compound, space group, system, method, remark, calculated band-gap energy [eV], expt.
Ta2O5, #65, -, HSE06@PBE, -, 4.0, "Ta2O5 (Amm2): band gap 4.0 eV (powder, diffuse reflectance)"
In2NAs, Pmn21, "(100) surface, 3.9 Å film", PBE+D3(BJ), -, 1.5, -
B1 NaBr (110) surface, -, 10.6 Å thick layer, HSE06 hybrid DFT, -, 4.7, bulk NaBr (Fm-3m): optical gap 6.7 eV (lowest absorption peak)
β-MoSi2, -, -, HSE06 hybrid DFT, -, 0.5, -
CrTaN2, #8, -, HSE06 hybrid DFT, not the ground state, 0.0, -
chalcopyrite AgGaS2, I-42d, "(110) surface, 10.2 Å film", GGA-PBE, -, 1.6, bulk AgGaS2 (I-42d): band gap 2.73 eV
TiNbC2, R-3m, "(11-20) surface, 7.7 Å film", rSCAN, -, 0.0, -
GeSb2Se4, #160, -, HSE03, -, 0.4, -
ZrAsBr, #156, "2D slab, 3L", HSEsol, -, 0.6, -
Y4MgZnS8, F-43m, -, r2SCAN meta-GGA, -, 1.6, -
chalcopyrite-type ZnGeP2, -, -, GGA-PBE, -, 1.2, band gap 2.05 eV (experimental pseudodirect gap quoted from Landolt-Börnstein)
Pb2SO, #26, -, GGA-PBE, -, 0.8, -
GaInO3, R32, -, AM05, -, 1.7, "GaInO3 (β-Ga2O3 type, C2/m): band gap 3.3 eV (approximate)"
Hf2ZrSe6, #12, "2D slab, 3L", GGA-PBEsol, -, 0.2, -
Mg3Zn2O5, C2/m, "(100) surface, 17.3 Å film", DFT-LDA, -, 0.3, -
BiSbTe3, #8, -, PBE+D3, doubtful: the gap is so narrow that the bands may be crossed or inverted, 0.1, -
AlCu2InO4 (11-20) surface, #164, 4.7 Å thick layer, HSE06 hybrid DFT, -, 1.5, -
3C-SiC, F-43m, -, GGA-PBEsol, -, 1.2, "band gap 2.2 eV (3C, 298 K)"
CsI3 (001) surface, #62, 15.7 Å thick layer, GGA-PBE, -, 1.9, bulk CsI3 (Pnma): band gap 1.79 eV (single crystal)
InGaSSe, #186, "2D slab, 1L", HSE06@PBE, -, 2.2, -
NiCo2Si6 (11-20) surface, #164, 7.5 Å thick layer, r2SCAN meta-GGA, -, 0.0, -
InN (110) surface, #216, 8.8 Å thick layer, GGA-PBEsol, -, 0.5, "bulk InN (zincblende, F-43m): band gap 0.61 eV (direct)"
SnGeHf2O8, #44, -, HSE06 hybrid DFT, -, 3.8, -
CoWP, Pnma, -, GGA-PBEsol, -, 0.0, -